Computed values

ScSrF$_5$ (Immm) by PET-MAD-S 1.6 (machine-learned potential) -> V/N 17.4 Å3/atom
CdAgCuSiSe$_2$Te$_2$ (C2) by HSE -> calculated density 5.578 g/cm3, mean nearest-neighbour distance 2.478 Å, lattice parameter a 8.478 Å, unit-cell edge length b 11.76 Å, c 6.018 Å, ∠(a, c) of the conventional cell 134.0 °
Ni$_4$AuSr (P-6m2) by r²SCAN -> calculated density 9.146 g/cm3, mean nearest-neighbour distance 2.557 Å, lattice parameter a 5.213 Å, c 4.006 Å, mean distance d$_{avg}$ of the 6 nearest atoms from the Au site 2.565 Å
GaAg$_3$Sr$_4$ (Pmm2), in the Sr$_4$Zn$_3$Ga lattice by GGA-PBEsol -> DOS near E$_F$ (about ±0.2 eV) 0.739 states/eV per atom, G$_{Hill}$ 9.50 GPa, VRH-averaged elastic modulus E 26.04 GPa, Poisson's ratio (Hill) 0.371, speed of sound (longitudinal, polycrystalline) 3.002 km/s, aggregate shear-wave velocity V$_S$ 1.358 km/s
Ti$_2$Al$_2$O$_7$ (C2/m) by TASK -> hole effective mass m$_h$* harmonically averaged over directions 1.472 mₑ
SnTi$_2$PbO$_6$ (Fm-3m), under an applied pressure of 8 GPa by r²SCAN -> V/N 11.7 Å3/atom
PbPd$_2$ (P6$_3$/mmc), biaxially strained by -2% in the (0001) plane by EAM (force field) -> V/N 19.0 Å3/atom
Al$_3$Zr$_2$ (Fdd2), biaxially strained by -3% in the (001) plane by EAM (force field) -> energy difference ΔE with respect to the unstrained lattice 9.331 meV atom⁻¹, ⟨σ$_∥$⟩ (tension positive) -2.477 GPa
Bi$_2$Se$_2$Te (R3m), biaxially strained by +1% in the (0001) plane by PBE0 -> calculated electronic band gap 1.24 eV [lab value: unstrained Bi2Se2Te (alloy, R-3m): band gap 0.25 eV (ARPES at 10-80 K)]
Pt$_6$Co$_5$ (Immm) by EAM (force field) (remark: doubtful: it relaxed to a cell whose proportions differ from the given one's by over 8%) -> V/N 13.2 Å3/atom
A15 V3Sn (Pm-3n) by GGA-PBEsol -> lowest optical phonon frequency at Γ (imaginary shown as negative) 92.13 cm⁻¹
InTlF$_6$ (R-3) by PET-MAD-S 1.6 (machine-learned potential) -> G$_{Hill}$ 17.74 GPa, VRH-averaged elastic modulus E 43.88 GPa, elastic constant C$_{11}$ 43.08 GPa, elastic constant C$_{12}$ 6.59 GPa, elastic constant C$_{13}$ 27.85 GPa, elastic constant C$_{33}$ 68.05 GPa